Simulation summary

compound	space group	case	functional	remark	result	measured
PtNi2Si6	P-3m1	-	DFT-PBE	-	DOS within ~0.2 eV of EF 0.309 states/eV per atom	-
zircon-type HfSiO4	-	-	DFT-PBE	-	lattice parameter a 6.659 angstrom; c 6.026 angstrom; crystallographic density Dx 6.727 g/cm^3; mean nearest-neighbor separation 1.730 angstrom; minimum atomic pair distance r_min 1.647 angstrom	a = 6.572, c = 5.963 Å (zircon-type tetragonal, earlier structure determination), density 6.97 g/cm³ (zircon type (hafnon), synthetic)
Sc3InGa2N6	R3, rhombohedral	-	MACE-MPA-0 (machine-learned potential)	-	K0 116 GPa	-
NiSi	-	(001) film, about 11 Å thick, with Co for the outermost Ni	DFT-PBE	-	work function φ 4.3 eV	-
PbGeO4	Cmmm, orthorhombic	Bi-on-Pb substitution (Bi_Pb), substitution level 1/4	rSCAN	doubtful: it includes the strain energy of another functional's geometry	ΔE_sub 0.1 eV	-
SrAl4	I4/mmm	-	RPBE	doubtful: it includes the strain energy of another functional's geometry	E_f -0.2 eV per atom	-
In2SeS	R3m	sheet, 2 layers	RPBE+D3	doubtful	electron affinity (EA) 4.7 eV	-
zinc-blende ZnO (110) surface	-	11.3 Å slab	DFT (LDA)	-	electron affinity (EA) 5.2 eV	ZnO (P63mc): electron affinity 4.42 eV (photoemission ionisation energy minus band gap)
NbW3S2Se6	P3m1, trigonal	Br-on-Se substitution (Br_Se) (site 1 of 6), substitution level 1/18	r²SCAN+D3(BJ)	-	ΔE_sub 1.0 eV	-
Cu2InScO4 (11-20) surface	P-3m1, trigonal	4.9 Å slab	DFT-r2SCAN	-	mean nearest-neighbor separation 1.875 angstrom; slab thickness d between the centres of the outermost atoms 3.256 angstrom; minimum atomic pair distance r_min 1.804 angstrom	-
CdHg5Se5S	Pm	-	Stillinger-Weber (force field)	-	G_VRH 21.49 GPa; isotropic Young's modulus in the Voigt–Reuss–Hill (VRH) scheme 56.92 GPa; highest phonon frequency at q = 0 for the cell used in the calculation 336.7 1/cm; mixing enthalpy with respect to Pm CdHg5S6 and Pm CdHg5Se6 2.878 meV atom⁻¹	-
Ti2Mo2CN (100) surface	I-4m2, tetragonal	6.4 Å slab	DFT-PBE	-	work function φ 4.0 eV	-
Hg4ZnTe5	Imm2, orthorhombic	-	DFT-PBE	doubtful: it includes the strain energy of another functional's geometry	E_f -0.2 eV per atom	-
Rh	-	(0001) film, about 11 Å thick	MS2	-	work function φ 5.3 eV	-
ZrSn3S8	R-3m, rhombohedral	neutral native Zr interstitial (Zr_i), relative to the pure elements, supercell of 24 atoms	DFT (LDA)	doubtful: it includes the strain energy of another functional's geometry	E_f -5.0 eV	-
Li3AlGa2S6	C2, monoclinic	sheet, 1-layer	PBE+D3(BJ)	-	cleavage energy 0.3 J m⁻²	-
Ag2AlGaTe4	I-4	-	MS2	-	harmonic mean of the directional hole effective masses 0.217 m_0	-
Mo	Im-3m	-	DFT-PBE	-	DOS within ~0.2 eV of EF 0.637 states/eV per atom; average Fermi velocity 7.691 10⁵ m/s	-
HfSSe	P3m1, trigonal	-	SevenNet-0+D3(BJ) (machine-learned potential)	-	cell volume per atom 22 A^3/atom	-
Rb2KF3	C2/c	-	DFT-PBEsol	-	cell volume per atom 21 A^3/atom	-
MoCo2B4	Immm	-	DFT (LDA)	-	cell volume per atom 8 A^3/atom	volume 8.34 Å³/atom (diffraction)
WVSe4	P-6m2, hexagonal	neutral vanadium-on-W antisite defect, relative to the pure elements, supercell of 24 atoms	DFT-r2SCAN	doubtful: it includes the strain energy of another functional's geometry	E_f -0.4 eV	-
CdHgSTe	R3m	-	DFT-PBE	doubtful: it includes the strain energy of another functional's geometry	E_f -0.3 eV per atom	-
PbCdSeTe	R3m	As substituting for Se, 1 in 7	DFT-PBEsol	-	calculated E_LUMO − E_HOMO 0.000 eV	-